Simulation summary

compound  space group  case  method  remark  result  experiment
Pt2HfSSe5  P3m1  -  HSEsol  -  calculated widest gap near the Fermi level 0.481 eV; calculated gap between filled and empty levels 0.481 eV  -
Bi10Sn2Se9O12  P1  closely spaced impurity pair  PBE0-1/3  -  calculated widest gap near the Fermi level 2.961 eV; calculated gap between filled and empty levels 2.961 eV  -
rhombohedral perovskite AlLaO3  -  Lu-for-La substitution (Lu_La), 1 of 8 replaced  revPBE0+SOC  -  calculated widest gap near the Fermi level 6.577 eV; calculated gap between filled and empty levels 6.577 eV  undoped AlLaO3 (R-3c): band gap 5.6 eV (single crystal, optical measurement)
CrBaO4  I4_1/a  W-for-Cr substitution (W_Cr), 1 of 10 replaced  N12  -  calculated widest gap near the Fermi level 2.671 eV; calculated gap between filled and empty levels 2.671 eV  undoped CrBaO4 (Pnma): band gap 2.63 eV (powder, UV-visible diffuse reflectance)
CdTbRbTe3  Cmcm  neutral Te vacancy (V_Te) (4-fold site), 36-atom simulation cell  HSE06  not the ground state; doubtful: the k-points may have missed a band edge, or a crossing of bands  calculated widest gap near the Fermi level 2.271 eV; calculated gap between filled and empty levels 2.271 eV  -
Ag2Cr2SbS6  C2/m  -  PBEsol  -  calculated widest gap near the Fermi level 0.310 eV; calculated gap between filled and empty levels 0.310 eV  -
MgKRbCl4  I4mm  Cd-for-Mg substitution (Cd_Mg), 1 of 5 replaced  r2SCAN  -  calculated widest gap near the Fermi level 5.028 eV; calculated gap between filled and empty levels 5.028 eV  -
Ga7P3As4  R3  Te substituting for As (site 2 of 2), 1 in 8  PBEsol  -  calculated widest gap near the Fermi level 0.870 eV; calculated gap between filled and empty levels 0.000 eV  -
InGa3AlN5  Imm2  neutral N vacancy (site 1 of 5), 50-atom cell  HSE06  -  calculated widest gap near the Fermi level 2.503 eV; calculated gap between filled and empty levels 0.000 eV  -
Lu2TaNbO8  P2  neutral Lu vacancy (site 2 of 2), 24-atom cell  HSE06  -  calculated widest gap near the Fermi level 2.578 eV; calculated gap between filled and empty levels 2.081 eV; net spin moment of the cell 3 μB; largest spin moment on one atom 0.607 μB  -
spinel ZnGa2O4  Fd-3m  Hf substituting for Ga, 1 in 8  GAM  -  calculated widest gap near the Fermi level 2.235 eV; calculated gap between filled and empty levels 0.000 eV  -
GaIn3Se2S2  Cm  I-for-Se substitution (I_Se) (next to 1 Ga and 2 In), 1 of 6 replaced  rVV10  -  calculated widest gap near the Fermi level 0.419 eV; calculated gap between filled and empty levels 0.000 eV  -
AlGa5InAs7  R3m  -  HSE06  -  calculated widest gap near the Fermi level 1.036 eV; calculated gap between filled and empty levels 1.036 eV  -
BiLuSr2O6  R-3  Sn-for-Bi substitution (Sn_Bi), 1 of 4 replaced  DD-RSH-CAM  doubtful: the moment doesn't fit the electron count, so bands are partly filled on this k-mesh  calculated widest gap near the Fermi level 3.438 eV; calculated gap between filled and empty levels 0.000 eV; net spin moment of the cell 0.500 μB; largest spin moment on one atom 0.110 μB  -
MoMgO4  C2/c  S-for-O substitution (S_O) (2-fold site), 1 of 24 replaced  HSE06+D3(BJ)  -  calculated widest gap near the Fermi level 3.453 eV; calculated gap between filled and empty levels 3.453 eV  undoped MoMgO4 (C2/m): band gap 4.97 eV (single crystal, optical absorption edge)
Zn5CdMg2O8  P3m1  neutral Zn-on-Mg antisite defect (Zn_Mg) (site 1 of 2), 48-atom simulation cell  B3PW91  -  calculated widest gap near the Fermi level 2.103 eV; calculated gap between filled and empty levels 2.103 eV  -